Simulation summary

[hybrid DFT (HSE06)] MgMn3Se2Te2 (space group P3m1): computed energy band gap = 1.6 eV
[SCAN] Hf3IrAu2Al3 (space group P-62m) (remark: doubtful: it includes the strain energy of another functional's geometry): E_f = -1.0 eV atom⁻¹
[PET-OMat-S (machine-learned potential)] HfTiN (space group P4/nmm): Voigt–Reuss–Hill shear modulus = 108.6 GPa, modulus of elasticity (Hill average) = 269.1 GPa, elastic tensor component C11 = 311.6 GPa, elastic tensor component C12 = 136.3 GPa, elastic tensor component C13 = 104.0 GPa, elastic tensor component C33 = 252.3 GPa
[PET-MAD-S 1.6 (machine-learned potential)] Li2CaAg2As2 (space group R-3m), -0.75% uniaxial strain along [0001]: volume per atom = 19 A^3/atom
[PET-OMat-S (machine-learned potential)] ScIrSi3 (space group I4mm): bulk modulus B0 = 128 GPa
[r²SCAN+D3(BJ)] AlSbSe2Te (space group P3m1): E_f = -0.5 eV atom⁻¹
[HSE06+D3(BJ)] VSnNbS6 (space group Cm): largest on-site spin moment = 1.723 Bohr magnetons
[PET-OMat-S (machine-learned potential)] Ti3NbSi2 (space group Cmmm): E_f = -0.7 eV atom⁻¹
[r²SCAN+D3(BJ)] C6H14Cl2N2O2Zn (space group P-1), at 6 GPa: electron effective mass = 2.92 mₑ
[DFT (r2SCAN)] Na2BaSrB2O6 (space group C2/m), C2/m-type order, 40% pairs of dissimilar atoms: volumetric mass density = 4.190 g cm⁻³, avg. NN distance rNN = 1.749 Å, unit-cell edge length a = 13.92 Å, lattice parameter b = 5.486 Å, unit-cell edge length c = 9.355 Å, β (conventional cell) = 120.4 °
[hybrid DFT (HSE06)] TaNbMo2 (space group Pmmm), biaxial ε∥ = -1%, (010) plane: volume per atom = 16 A^3/atom
[DFT (LDA)] NbSnSe4, isolated sheet, isotropic in-plane strain of +2%: mean density of states in a window of roughly ±0.2 eV centred on EF = 0.525 states/eV per atom
[r²SCAN-L] L10 FeNi (space group P4/mmm), ε_[001] = +1.2%, uniaxial: mean density of states in a window of roughly ±0.2 eV centred on EF = 0.595 states/eV per atom, Fermi velocity averaged over the Fermi surface = 4.860 10⁵ m/s, spin polarisation in the vicinity of the Fermi level = -49.99 %, largest on-site spin moment = 2.718 Bohr magnetons, strain energy = 0.808 meV atom⁻¹, uniaxial stress σ (positive in tension) = 2.381 GPa [experimental value: unstrained Fe0.5Ni0.5 (alloy, Fm-3m): ordered moment = 2.54 μB (single crystal, for Fe, 300 K, disordered, neutron scattering)]
[BEEF-vdW] Cs2MnF2I4 (space group I4/mmm): volume per atom = 41 A^3/atom
[hybrid DFT (HSE06)] alpha-tantalum, [001]–[110] shear strain: +1.12%: mean density of states in a window of roughly ±0.2 eV centred on EF = 1.072 states/eV per atom, Fermi velocity averaged over the Fermi surface = 7.070 10⁵ m/s
[DFT (PBEsol)] In5BAs4Sb2 (space group P3m1) (remark: without LO-TO splitting): ω_max(Γ) = 589 1/cm
[hybrid DFT (HSE06)] KBa2O6Br (space group R-3): computed energy band gap = 3.7 eV
[DFT (r2SCAN)] Cu2RhAl3 (space group P4/mmm): volume per atom = 13 A^3/atom
[hybrid DFT (HSE06)] CuHg2GaS4 (space group Aem2) (remark: doubtful: it includes the strain energy of another functional's geometry): ΔE relative to the I-4 configuration = 8.536 meV atom⁻¹
[DFT (PBEsol)] K2Sn4SeS7 (space group P1), biaxial ε∥ = +2%, (010) plane: computed minimum vertical band gap = 1.813 eV
[DFT (PBEsol)] Ca2Ir3As4 (space group P4mm), ε_[001] = -0.75%, uniaxial: computed energy band gap = 0.0 eV
[DFT (r2SCAN)] SrPbW2O8 (space group I-4), cell parameters taken from BaSrW2O8: electron effective mass = 1.35 mₑ
[HSE06+BSE] CBrN (space group Pmmn), -1.6% biaxial strain in the (010) plane: exciton binding energy (lowest direct state) = 2.427 eV, energy of the first bright exciton = 4.221 eV, BSE refractive index at 589 nm = 1.801
[PET-OMAD-S (machine-learned potential)] Mg3Be2Se4Te (space group Imm2): lowest zone-center optical phonon frequency (negative if imaginary) = 38.06 1/cm
[DFT (PBEsol)] Rb2SCl4 (space group I4/mmm): computed energy band gap = 2.2 eV
[HSEsol] fluorite neptunium dioxide: volume per atom = 13 A^3/atom [experimental value: volume = 13.37 Å³/atom (diffraction)]
[GAM] CdGeS2 (space group P4/mmm): mean density of states in a window of roughly ±0.2 eV centred on EF = 0.040 states/eV per atom, Voigt–Reuss–Hill shear modulus = 33.18 GPa, modulus of elasticity (Hill average) = 83.07 GPa, elastic tensor component C11 = 101.3 GPa, elastic tensor component C12 = 34.14 GPa, elastic tensor component C13 = 32.36 GPa
[MVS] Sr2Au10AlGa (space group P-4m2): reflectance R at λ = 589 nm = 69.29 %, 193 nm refractive index = 1.158, imaginary refractive index (193 nm) = 1.459
[LC-ωPBE] Si (silicon) (space group P4_2/mnm): computed minimum vertical band gap = 6.541 eV, median ħω of optical transitions = 9.166 eV [experimental value: Si (Fd-3m): smallest direct gap = 3.29 eV (at 300 K, by electroreflectance, on a single crystal)]
[PBEsol+DMFT] GdPd2Si2 (space group I4/mmm) (remark: 4f levels left out): computed energy band gap = 0.0 eV
[DFT (PBEsol)] Na3ClBr2 (space group P-3m1): computed minimum vertical band gap = 4.117 eV
[MACE-MPA-0 (machine-learned potential)] TaW4MoN6 (space group P-6m2): volume per atom = 10 A^3/atom